According to DFT (r2SCAN), BeMg₃Se₄ (space group I4̄2m, tetragonal) has a lowest optical phonon at the zone centre (negative if imaginary) of 91.30 cm⁻¹, a mean electronic relative permittivity of 4.587, a long-wavelength refractive index (mean over directions) of 2.142 and a birefringence (extraordinary less ordinary index) of -0.005. According to DFT (LDA), Hf3TiIn (space group Imm2) (+2% uniaxial strain along [100]) has a density of states within about 0.2 eV of the Fermi level of 1.128 states/eV per atom, an energy relative to the unstrained cell of 0.948 meV/atom and a uniaxial stress, positive in tension of 1.145 GPa. According to DFT-PBEsol, Mg₃GaN₃ (space group P4/mmm, tetragonal) has a volume of 11.8 Å³ per atom. According to PBEsol+DMFT, CoNiP (space group P4/nmm) has a largest lasting moment of a d shell in the paramagnet of 0.057 μB, a largest instantaneous moment of a d shell of 1.356 μB and a mass enhancement of the quasiparticles of 1.328. According to DFT (r2SCAN), BaPdSiGe₂ (space group I4mm, tetragonal) (+2% equibiaxial strain in (100)) has a density of states within about 0.2 eV of the Fermi level of 0.376 states/eV per atom, an energy relative to the unstrained cell of 6.083 meV/atom and a mean in-plane stress, positive in tension of 2.190 GPa. According to rev-vdW-DF2, wurtzite ZnTe (+1.2% equibiaxial strain in (101̄0)) has a volume of 30.0 Å³ per atom. Experiment gives unstrained ZnTe (P63mc) a volume of 27.59 Å³/atom (diffraction). At the GLLB-SC level, Hf₂N₂Te (space group Immm, orthorhombic) (remark: doubtful) shows a mean electron mass of 0.45 electron masses. According to MACE-MPA-0 (machine-learned potential), TaNbWMo (space group I4/mmm, tetragonal) has a shear modulus (Hill average) of 82.48 GPa, a Young's modulus (Hill average) of 224.9 GPa, a highest zone-centre vibration of the computed cell of 232.9 cm⁻¹, an energy of mixing from Ta2WMo and Nb2WMo in the P4/mmm structure of 3.912 meV/atom, a Poisson's ratio (Hill average) of 0.363 and a longitudinal speed of sound in a polycrystal of 5.329 km/s. As measured, TaNbWMo (Im-3m) has a Young's modulus of 220 GPa (296 K, from compression stress-strain curve, compression test). At the MACE-MPA-0 (machine-learned potential) level, BaSr₅O₆ (space group P6̄2m, hexagonal) shows an energy of formation of -2.74 eV per atom. According to DFT (LDA), VTl₂F₄ (space group I4/mmm, tetragonal) ((001)-plane biaxial strain: +2.4%, cell clamped out of plane) has a net moment of 0.42 μB per atom. At the PET-OMat-S (machine-learned potential) level, CdSnZn2Te4 (space group C2/m) (+1% biaxial strain in the (010) plane) shows an energy relative to the unstrained cell of 1.072 meV/atom and a mean in-plane stress, positive in tension of 0.695 GPa. According to SevenNet-l3i5 (machine-learned potential), SrMgAgAl₂ (space group Imm2, orthorhombic) has a lowest optical phonon at the zone centre (negative if imaginary) of 79.54 cm⁻¹. According to DFT (LDA), Cd₂SiGePAs₃ (space group P1, triclinic) (remark: doubtful: the gap is so narrow that the bands may be inverted) has a mean electron mass of 0.03 electron masses. At the DFT (r2SCAN) level, delafossite AgInO2 (space group R-3m) (-1% uniaxial strain along [11-20]) shows an energy relative to the unstrained cell of 0.775 meV/atom and a uniaxial stress, positive in tension of -1.443 GPa. According to AM05, Cs₂TlCl₃ (space group Immm, orthorhombic) (remark: doubtful) has a hole mass (harmonic mean over directions) of 1.503 m_e. At the r2SCAN+D3(BJ) level, LiAlS₂O₈ (space group C2/m, monoclinic) (remark: without LO-TO splitting) shows a top optical phonon of 1337 cm⁻¹. According to DFT-PBEsol, Pb₃SnSe₂Te₂ (space group R3m, rhombohedral) has a shear modulus (Hill average) of 29.17 GPa, a Young's modulus (Hill average) of 73.11 GPa, an elastic constant C11 of 86.80 GPa, an elastic constant C12 of 23.59 GPa and an elastic constant C13 of 38.24 GPa. According to DFT-PBEsol, Rb₃Cr₃Se₂S₄ (space group P1, triclinic) has a volume of 21.8 Å³ per atom. According to SCAN+rVV10, Si₂STe₃ (space group Cm, monoclinic) has a mean electron mass of 0.52 electron masses. At the r2SCAN+SOC level, CuAl2-type Ta₂Ni (space group I4/mcm, tetragonal) shows a volume of 15.4 Å³ per atom. In experiments on Ta2Ni (I4/mcm), the volume is 15.55 Å³/atom (diffraction). According to hybrid DFT (HSE06), Y₂AlSi₂ (space group Immm, orthorhombic) ((001)-plane biaxial strain: +1%, cell clamped out of plane) has a lowest optical phonon at the zone centre (negative if imaginary) of 135.9 cm⁻¹. According to PET-OMAD-S (machine-learned potential), Rb₄HCl₂Br (space group P2/m, monoclinic) (-1% uniaxial deformation along [100]) (remark: without LO-TO splitting) has a top optical phonon of 459 cm⁻¹. According to PET-OMat-S (machine-learned potential), Ba₂SrCaCd (space group P4/mmm, tetragonal) (remark: without LO-TO splitting) has a top optical phonon of 180 cm⁻¹. According to DFT (r2SCAN), In₅GaAs₃PSb₂ (space group P1, triclinic) (-2.4% equibiaxial strain in (010)) (remark: without LO-TO splitting) has a top optical phonon of 314 cm⁻¹. According to DFT (r2SCAN), B₂NP (space group P4̄m2, tetragonal) has a volume of 8.7 Å³ per atom. At the DFT-PBEsol level, Mg₃CdO₂S₂ (space group C2, monoclinic) (lattice parameters set to Mg₃ZnO₂S₂ values) (remark: without LO-TO splitting) shows a top optical phonon of 584 cm⁻¹. According to MACE-MPA-0 (machine-learned potential), Ta8MnMo (space group P-1) has a lowest optical phonon at the zone centre (negative if imaginary) of 98.14 cm⁻¹. At the DFT (r2SCAN) level, YSn₂N₃ (space group I4/mmm, tetragonal) shows a density of 7.071 g/cm³, a mean distance to the nearest neighbour of 2.415 Å, a lattice constant a of 3.415 Å, a lattice constant c of 14.84 Å and a mean distance from the Sn site to its 6 nearest neighbours of 2.434 Å. At the hybrid DFT (HSE06) level, YSc₂C₂ (space group P3̄m1, trigonal) shows a volume of 18.3 Å³ per atom. According to DFT-PBEsol, Sc3NbN4 (space group Cmmm) (remark: without LO-TO splitting) has a top optical phonon of 613 cm⁻¹. At the MS0 level, AsGa3N4 (space group R3m) shows a density of states within about 0.2 eV of the Fermi level of 0.464 states/eV per atom. At the DFT-PBEsol level, CaO₂ (space group Pna2₁, orthorhombic) (-3% equibiaxial strain in (001)) shows a lowest optical phonon at the zone centre (negative if imaginary) of 130.4 cm⁻¹, a mean electronic relative permittivity of 3.568 and a long-wavelength refractive index (mean over directions) of 1.889. Measurements on unstrained CaO2 (tetragonal, I4/mmm) find a refractive index of 1.895 (at 589 nm).